tetragonal Zr-Pt-Cu compound ZrPt<sub>2</sub>Cu (space group I4/mmm, #139) by SevenNet-0 (machine-learned potential) (remark: without LO-TO splitting) → top zone-centre optical mode 170 cm-1
Cs2SnCl3I (space group I4mm) by LDA (remark: without LO-TO splitting) → top zone-centre optical mode 179 cm-1
cubic Zr-Ta-Ru compound ZrTaRu<sub>2</sub> (space group Fm-3m, #225) by HSE06 (remark: without LO-TO splitting) → top zone-centre optical mode 219 cm-1
Rh5Ni (space group P4/mmm), at 4 GPa by PBEsol (remark: without LO-TO splitting) → top zone-centre optical mode 267 cm-1
rhombohedral SrBaAsCl (space group R3m, #160) by PBEsol (remark: without LO-TO splitting) → top zone-centre optical mode 158 cm-1
trigonal ordered CdPbS<sub>0.5</sub>Se<sub>1.5</sub> (space group P3m1, #156) by LDA (remark: without LO-TO splitting) → top zone-centre optical mode 231 cm-1
orthorhombic ordered MoIn<sub>0.5</sub>Ga<sub>0.5</sub>O<sub>4</sub> (space group Imm2, #44) by SevenNet-l3i5 (machine-learned potential) (remark: without LO-TO splitting) → top zone-centre optical mode 752 cm-1
orthorhombic strontium zinc oxide (Sr<sub>2</sub>ZnO<sub>3</sub>) (space group Immm, #71) by LDA (remark: without LO-TO splitting) → top zone-centre optical mode 566 cm-1
triclinic KCdSbI<sub>5</sub>Br (space group P1, #1) by r²SCAN (remark: without LO-TO splitting) → top zone-centre optical mode 151 cm-1
vacancy-ordered double perovskite cesium hexaiodotellurate(IV) by PBEsol (remark: without LO-TO splitting) → top zone-centre optical mode 162 cm-1
tetragonal magnesium scandium zirconium nitride (MgScZr<sub>2</sub>N) (space group P4/mmm, #123) by PET-MAD-S 1.6 (machine-learned potential) (remark: without LO-TO splitting) → top zone-centre optical mode 533 cm-1
rhombohedral MgO (magnesium monoxide) (space group R3m, #160) by r²SCAN (remark: without LO-TO splitting) → top zone-centre optical mode 660 cm-1 [expt.: MgO (rocksalt, Fm-3m): highest zone-centre phonon 401 cm⁻¹ (powder, IR absorption)]
zinc-blende InSb (space group F-43m), +3.6% uniaxial strain along [110] by r²SCAN (remark: without LO-TO splitting) → top zone-centre optical mode 173 cm-1 [expt.: unstrained InSb (zincblende, F-43m): highest zone-centre phonon 179.6 cm⁻¹ (300 K, polarized micro-Raman)]
orthorhombic ordered Al<sub>0.5</sub>In<sub>0.25</sub>Ga<sub>0.25</sub>As<sub>0.25</sub>Sb<sub>0.75</sub> (space group Amm2, #38) by AM05 (remark: without LO-TO splitting) → top zone-centre optical mode 319 cm-1
CaAg2In (space group Fm-3m), at 6 GPa by r²SCAN (remark: without LO-TO splitting) → top zone-centre optical mode 224 cm-1
CaCuO2 (space group P4/mmm), +2% biaxial strain in the (100) plane by HSE06 (remark: without LO-TO splitting) → top zone-centre optical mode 636 cm-1 [expt.: CaCuO2 (infinite-layer, P4/mmm): highest zone-centre phonon 573 cm⁻¹ (film, 300 K, infrared reflectivity)]